r2SCAN run on NaIBr2 (space group R-3m) finished: hole effective mass (harmonic mean over directions) = 1.391 mₑ
HSE06 run on ditantalum silicide (Ta₂Si) (space group I4/mcm, #140), ε = +2.4% along [100], all other strain components zero finished: mean density of states in a window of roughly ±0.2 eV centred on EF = 0.381 states/eV per atom, strain energy per atom = 9.541 meV/atom, uniaxial stress (tension positive) = 7.993 GPa
HSE06 run on PbCdSSe (space group P6₃mc, #186), 1 GPa finished: theoretical direct band gap = 2.100 eV
mBEEF run on Pb₃Sn₂Se₄Te (space group R3m, #160), +2.25% shear, axes [0001] and [11̄00] finished: theoretical direct band gap = 0.425 eV
BEEF-vdW run on elemental sulfur (S) (space group C2/m, #12) finished: lowest q = 0 optical phonon frequency ν_opt (minus sign if imaginary) = -75.39 cm^-1
Stillinger-Weber (force field) run on CdZn3Te4 (space group P-4m2) (remark: without LO-TO splitting) finished: highest optical phonon frequency at Γ = 273 cm^-1
PBE0 run on tantalum(V) oxide (Ta₂O₅) (space group Pmmn, #59), 10 GPa finished: theoretical energy band gap = 4.43 eV [measured: Ta2O5 (Amm2) at ambient pressure: band gap = 4.0 eV (powder, diffuse reflectance)]
PBEsol run on Sb2O2Se (space group I4/mmm) finished: bulk modulus K = 95 GPa